Cu2PbTe3 in Imm2, at 2 GPa / mBEEF / computed bandgap energy: 0.00 eV
Ca2ScBiO6 in Fm-3m / GGA-PBEsol / computed bandgap energy: 2.36 eV
LaScO₃ in P2/c / HISS / computed bandgap energy: 5.57 eV [measured: LaScO3 (Pnma): band gap = 6.0 eV (onset of optical conductivity)]
AgInTe2 in I-42d, +1% biaxial strain in the (100) plane, other dimensions held / HSE / computed bandgap energy: 0.95 eV [measured: unstrained AgInTe2 (I-42d): band gap = 0.96 eV]
ordered VS₀.₅Te₀.₇₅Se₀.₇₅ in Pm / r²SCAN+rVV10 / computed bandgap energy: 0.00 eV
tetragonal perovskite SrZrO₃, at 3 GPa / DD-r²SCANH / computed bandgap energy: 6.11 eV
Cu₂CdGeSe₂Te₂ in Fmm2 / HSE / computed bandgap energy: 0.60 eV
B₆NP₅ in Pmm2, +1.5% biaxial strain in the (001) plane / HSE / computed bandgap energy: 1.64 eV
AlHf₂NbO₈ in I4̄m2, -0.8% biaxial strain in the (001) plane / LDA / computed bandgap energy: 2.41 eV
La₅Ag₄Cd in P4/mmm, +1% biaxial strain in the (001) plane / v2-sregTM / computed bandgap energy: 0.00 eV
Li₂CaPH in Cmcm / r²SCAN+rVV10 / computed bandgap energy: 1.55 eV
NiAg₅ in Cmmm / AM05 / computed bandgap energy: 0.00 eV
MnFeZrGe2 in I-4m2, +1% biaxial strain in the (110) plane / PBEsol+DMFT / computed bandgap energy: 0.00 eV
MgTiAg₄ in Cmmm, -1.5% uniaxial strain along [100] / HSE / computed bandgap energy: 0.00 eV
C7H6ClNO4S in P-1, -1.5% uniaxial strain along [001], other dimensions held / HSE12 / computed bandgap energy: 3.98 eV
C₃H₉ClSi in P2₁/m, +2% biaxial strain in the (100) plane / rVV10 / computed bandgap energy: 5.57 eV
CsPbSb in P6₃mc / optPBE-vdW / computed bandgap energy: 0.49 eV
Fe₄AlSi₃ in P4/mmm, -2.4% biaxial strain in the (100) plane / LAK / computed bandgap energy: 0.00 eV
CdBe2S3 in Cc / HSE / computed bandgap energy: 4.00 eV
Pd₃Ga in Pm3̄m / PBEsol+DMFT / computed bandgap energy: 0.00 eV
HfZrPdS₆ in P1 / r²SCAN+D3(BJ) / computed bandgap energy: 0.98 eV
UHf₂O₆ in C2/m / OFR2 / computed bandgap energy: 0.57 eV
CdPb₃S₃Se in R3m / rMS-RPBEl / computed bandgap energy: 0.76 eV
PbAuF₅ in P1̄ / MVS / computed bandgap energy: 0.67 eV